CaCo$_2$As$_2$ (space group I4/mmm, no. 139) was studied in r2SCAN+rVV10, where its DOS near E$_F$ (about ±0.2 eV) equals 0.439 states/eV per atom, its spin polarization near the Fermi level equals 13.68 % and its largest local magnetic moment (spin contribution) equals 0.855 μB. Measurements on it find an ordered moment of 0.37 μB (for Co, 10 K, saturation magnetisation).
Within PBEsol+DMFT, NbMn$_2$Te$_6$ (space group C2/m, no. 12) (biaxially strained by -0.8% in the (010) plane) is found to have a largest screened d-shell local moment in the paramagnetic phase of 2.741 μB and a maximum instantaneous local moment of a d shell of 3.086 μB.
Within LDA+U, C$_{12}$H$_{14}$MnN$_4$O$_{14}$ (space group P-1, no. 2) is found to have a largest local magnetic moment (spin contribution) of 3.953 μB.
Within HSE06 hybrid DFT, CaPb$_3$Ge$_2$O$_8$ (space group C2, no. 5) (uniaxial strain ε = -1% along [010]) is found to have a computed band-gap energy of 4.04 eV.
Zn$_4$HgS$_4$Te (space group Cm, no. 8) was studied in GGA-PBEsol, where its computed minimum direct band gap equals 0.268 eV.
Within PBEsol+DMFT, ScWNi (space group Imma, no. 74) is found to have a largest screened d-shell local moment in the paramagnetic phase of 0.151 μB, a maximum instantaneous local moment of a d shell of 1.062 μB and a quasiparticle mass enhancement factor m*/m$_b$ of 1.157.
BaSrScTiO$_6$ (space group F-43m, no. 216) was studied in SevenNet-0 (machine-learned potential), where its bulk modulus equals 146 GPa.
Within r2SCAN+SOC, InPd$_6$Te (space group P4/mmm, no. 123) (uniaxial strain ε = +2% along [110]) is found to have a V/N of 16.4 Å^3/atom.
Within r2SCAN meta-GGA, NiRh$_2$Ti$_3$ (space group P-3m1, no. 164) (lattice fixed to that of NiRh$_2$Al$_3$) is found to have a computed band-gap energy of 0.00 eV.
Ti$_2$CdI$_4$ (space group C2/m, no. 12) (biaxially strained by +1.6% in the (001) plane) was studied in SOGGA, where its V/N equals 31.9 Å^3/atom.
Co$_3$Ni$_2$Cu$_2$ (space group C2/m, no. 12) was studied in HSE03, where its DOS near E$_F$ (about ±0.2 eV) equals 0.305 states/eV per atom, its spin polarization near the Fermi level equals -35.00 % and its largest local magnetic moment (spin contribution) equals 2.053 μB.
Ni$_3$ZnO$_7$ (space group R-3, no. 148) (biaxially strained by +2% in the (0001) plane) was studied in GGA-PBEsol (remark: doubtful), where its hole effective mass (harmonic mean over directions) equals 5.492 m_0.
Within SevenNet-0 (machine-learned potential), FeCo$_2$Ni (space group I-4m2, no. 119) (biaxially strained by -0.8% in the (001) plane) is found to have an E$_{strained}$ − E$_{unstrained}$ of 0.550 meV atom⁻¹ and a mean in-plane stress (negative in compression) of -1.020 GPa.
Within GGA-PBEsol, CaScMn$_2$Ge$_2$ (space group P-3m1, no. 164) is found to have a DOS near E$_F$ (about ±0.2 eV) of 0.789 states/eV per atom, a spin polarization near the Fermi level of -46.17 % and a largest local magnetic moment (spin contribution) of 2.930 μB.
Within SevenNet-l3i5 (machine-learned potential), Zn$_2$CoSn (space group P6$_3$/mmc, no. 194) is found to have a V/N of 15.7 Å^3/atom.
Within HSE06 hybrid DFT, V2RuNi3 (space group P4/mmm) is found to have a bulk modulus of 245 GPa.
Within r2SCAN meta-GGA, CoSn (space group C2/m, no. 12) is found to have an a-axis length of 12.42 Å, a lattice parameter b of 4.070 Å, a unit-cell parameter c of 5.180 Å, a ρ$_{calc}$ of 9.164 g/cc, a nearest-neighbor distance averaged over all atoms of 2.544 Å and a conventional unit cell angle β of 100.5 °.
La$_2$MnPd$_3$P$_4$ (space group P-4m2, no. 115) was studied in HISS (remark: not the ground state; doubtful), where its V/N equals 18.2 Å^3/atom.
Within r2SCAN+rVV10, Nb2SSeTe2 (space group P3m1) is found to have a DOS near E$_F$ (about ±0.4 eV) of 0.729 states/eV per atom.
NbB2 (space group P63/mmc) (on the lattice of WB2) was studied in r2SCAN meta-GGA (remark: doubtful), where its polycrystalline transverse sound velocity equals 6.120 km/s and its elastic Debye temperature θ$_D$ equals 964.0 K. In experiments on unstrained NbB2 (P6/mmm), the Debye temperature is 720 K (300 K).
LuSbO$_4$ (space group I4$_1$/amd, no. 141) was studied in r2SCAN meta-GGA, where its enthalpy of formation equals -2.45 eV per atom.
PbHgSe$_2$ (space group P3m1, no. 156) was studied in WC (remark: doubtful: it includes the strain energy of another functional's geometry), where its enthalpy of formation equals -0.33 eV per atom.
Hf$_4$CO (space group Imma, no. 74) was studied in r2SCAN meta-GGA, where its enthalpy of formation equals -1.24 eV per atom.
PtAg$_3$ (space group Pm-3m, no. 221) was studied in EAM (force field), where its V/N equals 15.9 Å^3/atom.
MgVO$_3$ (space group Cmcm, no. 63) (biaxially strained by +0.8% in the (100) plane) was studied in r2SCAN meta-GGA, where its V/N equals 14.0 Å^3/atom. Experiment gives unstrained MgVO3 (Cmmm) a volume of 13.88 Å³/atom (diffraction).
Within GGA-PBEsol, NaHgSe (space group C2/m, no. 12) is found to have a hole effective mass (harmonic mean over directions) of 0.467 m_0, a modulus of rigidity (Hill average) of 4.26 GPa, an aggregate Young's modulus Y (VRH) of 11.60 GPa, a Voigt-Reuss-Hill Poisson ratio ν$_{VRH}$ of 0.362 and an aggregate compressional wave velocity V$_P$ of 1.795 km/s.
Within r2SCAN+SOC, CrNbF6 (space group P4/mmm) (no spin) is found to have a DOS near E$_F$ (about ±0.2 eV) of 1.257 states/eV per atom and a ΔE vs. ferromagnetic start of 2903 meV per Cr atom.
La2NiSn (space group Pnma) was studied in DFT-LDA (remark: doubtful: it includes the strain energy of another functional's geometry), where its enthalpy of formation equals -0.58 eV per atom.
Ti$_6$O (space group P-31m, no. 162) (uniaxial strain ε = +1% along [0001]) was studied in WC, where its DOS near E$_F$ (about ±0.2 eV) equals 0.793 states/eV per atom.
Within HSE06 hybrid DFT, CoCu$_2$In$_3$ (space group P-3m1, no. 164) (remark: doubtful: it includes the strain energy of another functional's geometry) is found to have an enthalpy of formation of 0.17 eV per atom.
Within PET-OMAD-S (machine-learned potential), hexagonal Ti4InSiC2 (space group P-6m2) (remark: without LO-TO splitting) is found to have a highest Γ-point phonon frequency of 649 cm-1.
Within GGA-PBEsol, Hf$_2$Co$_6$B (space group Fm-3m, no. 225) (biaxially strained by -1.5% in the (001) plane) is found to have a DOS near E$_F$ (about ±0.2 eV) of 0.824 states/eV per atom, a spin polarization near the Fermi level of 6.97 %, a largest local magnetic moment (spin contribution) of 0.315 μB, an E$_{strained}$ − E$_{unstrained}$ of 6.062 meV atom⁻¹ and a mean in-plane stress (negative in compression) of -5.771 GPa.